We ran r²SCAN on tetragonal Pd5AgP (space group P4/mmm) and found that its ε″ (interband, 0.5 eV) is 42, its ε″ (interband, 0.75 eV) is 40, its ε″ (interband, 1 eV) is 38, its ε″ (interband, 1.25 eV) is 31, its ε″ (interband, 1.5 eV) is 24 and its ε″ (interband, 2 eV) is 17.
We ran r2SCAN+rVV10 on orthorhombic SbN2F5 (space group Immm) and found that its bulk modulus K is 17 GPa.
We ran r2SCAN+rVV10 on monoclinic HgIBr3 (space group C2/m) and found that its bare Drude plasma energy is 1.54 eV, its lowest unscreened intraband plasma energy over electric-field directions is 0.03 eV, its lowest bulk plasmon energy is 1.80 eV, its transparency bandwidth above the plasmon resonance is 0.01 eV, its solar absorptance αs (opaque) is 73 % and its visible light transmittance of a 10 nm film is 88 %.
When tetragonal PbY5Te4 (space group I4/m) is calculated with r2SCAN+rVV10, the absorption cross section per particle volume (C_abs/V) for a small sphere immersed in water, 400 to 700 nm is 18 μm²/μm³ and the absorption cross section per particle volume (C_abs/V) for a small sphere immersed in water, 700 to 1350 nm is 17 μm²/μm³.
We ran r²SCAN on orthorhombic Sr2MgUS5 (space group Cmc21) and found that its EFG Vzz (Mg) is 2.27 ×10²¹ V/m², its ηQ(Mg) is 0.47, its absolute value of eQV_zz/h at the magnesium nucleus is 10.9 MHz and its position of the highest-frequency peak in the magnesium NQR spectrum is 3.15 MHz.
When Ta2PdPt9 (space group P4/mmm) is calculated with r²SCAN, the average QTAIM atomic volume of Ta is 11.6 Å³, the average QTAIM atomic volume of Pd is 14.4 Å³ and the average QTAIM atomic volume of Pt is 16.5 Å³.
When tetragonal Pr2MoO6 (space group I41/acd) is calculated with r²SCAN, the cell volume per atom is 14.6 Å³/atom. In the lab, Pr2MoO6 (I-4c2) shows a volume of 14.28 Å³/atom (295 K, diffraction).
We ran r2SCAN+U on CaFe2NpO6 (space group P1) and found that its average QTAIM atomic volume of Ca is 11.6 Å³, its average QTAIM atomic volume of Fe is 10.0 Å³, its average QTAIM atomic volume of Np is 14.3 Å³ and its average QTAIM atomic volume of O is 13.6 Å³.
We ran r²SCAN on tetragonal SrMn2Si2 (space group I4/mmm) and found that its ε1 at 633 nm is 15 and its imaginary part of the relative permittivity at 633 nm is 19.
We ran r2SCAN+U+rVV10 shifted to the HSE06 gap on KMnCrCl5 (space group C2/c) and found that its long-wavelength refractive index is 1.70, its electronic part of the relative permittivity (εel) is 2.88, its refractive index at a wavelength of 589 nm is 1.72, its Δn(λ → ∞) is 0.052, its birefringence value (Δn) at λ = 589 nm is 0.059 and its Vd is 38.
We ran r2SCAN shifted to the HSE06 gap on trigonal Cm2O2(CN2) (space group P-3m1) and found that its long-wavelength refractive index is 2.07, its electronic part of the relative permittivity (εel) is 4.28, its refractive index at a wavelength of 589 nm is 2.12, its Δn(λ → ∞) is 0.293, its birefringence value (Δn) at λ = 589 nm is 0.320 and its Vd is 30.
We ran r²SCAN on rhombohedral Mg2Fe3Sb (space group R-3m) and found that its N(EF) is 0.71 per eV per atom.
When tetragonal La2Au3GaAl4 (space group P-4m2) is calculated with r²SCAN, the bandwidth of hyperbolic dispersion is 0.00 eV and the average interband dielectric loss factor ε″ over the 800–2500 nm band is 28.
We ran r2SCAN+rVV10 on hexagonal CrVS4 (space group P-6m2) and found that its spontaneous magnetization is 0.11 T.
We ran r²SCAN on monoclinic Sc6AsSe5 (space group C2/m) and found that its bare Drude plasma energy is 3.69 eV, its lowest unscreened intraband plasma energy over electric-field directions is 3.12 eV, its lowest bulk plasmon energy is 10.67 eV, its −Re(ε)/Im(ε) at a wavelength of 633 nm is 0.56, its solar absorptance αs (opaque) is 46 % and its visible light transmittance of a 10 nm film is 80 %.
When monoclinic Cs6Au2HCl3 (space group C2/m) is calculated with r2SCAN+rVV10, the energy above the ground-state hull is 70 meV per atom, the cohesive energy of the solid is 2.80 eV/atom, the crystal density is 4.34 g/cc and the formation enthalpy with spin-orbit coupling is -1.236 eV/atom.
We ran r2SCAN+rVV10 on monoclinic Rb2HfCl4F2 (space group C2/m) and found that its Hf–F nearest-neighbor distance is 1.97 Å, its Hf–Cl nearest-neighbor distance is 2.47 Å and its Rb–F nearest-neighbor distance is 2.81 Å.
When monoclinic BaCuFeF7 (space group Cc) is calculated with r2SCAN+U, the elastic stiffness constant C44 is 36.8 GPa, the elastic stiffness constant C55 is 32.4 GPa, the elastic stiffness constant C66 is 25.0 GPa, the elastic stiffness constant C15 is 3.0 GPa, the elastic stiffness constant C25 is -0.7 GPa and the elastic stiffness constant C35 is 8.2 GPa.
We ran r²SCAN on chkalovite (Na2BeSi2O6) and found that its energy separation between the two highest valence bands is 0.00 eV.
When orthorhombic Y6Ag5Bi (space group Immm) is calculated with r²SCAN, the G is 25.1 GPa, the Young's modulus (Y) is 67.1 GPa, the Poisson's ratio (μ) is 0.34, the crystal density is 7.17 g/cc, the incompressibility K is 68.7 GPa and the universal elastic anisotropy (AU) is 0.24.
We ran r²SCAN on orthorhombic Sc3CoCu (space group Fmmm) and found that its Sc 3d electron count per atom (filled states) is 1.9, its centre of gravity of the occupied Sc 3d states with respect to the Fermi energy is -1.61 eV, its Co 3d electron count per atom (filled states) is 8.0, its centre of gravity of the occupied Co 3d states with respect to the Fermi energy is -1.79 eV, its Cu 3d electron count per atom (filled states) is 9.7 and its centre of gravity of the occupied Cu 3d states with respect to the Fermi energy is -3.22 eV.
We ran r2SCAN+U on MnPtGeO6 (space group P-31c) and found that its Ge–O nearest-neighbor distance is 1.89 Å, its Mn–O nearest-neighbor distance is 1.95 Å and its Pt–O nearest-neighbor distance is 1.99 Å.
When monoclinic BaBe(AsO4)F (space group Cc) is calculated with r²SCAN, the Be–F nearest-neighbor distance is 1.56 Å, the Be–O nearest-neighbor distance is 1.62 Å, the As–O nearest-neighbor distance is 1.67 Å and the Ba–O nearest-neighbor distance is 2.75 Å.
When monoclinic Y5BiSe5 (space group C2/m) is calculated with r2SCAN+rVV10, the reflectance at 450 nm is 24 %, the reflectance at 550 nm is 22 %, the reflectance at 633 nm is 15 % and the reflectance at 650 nm is 13 %.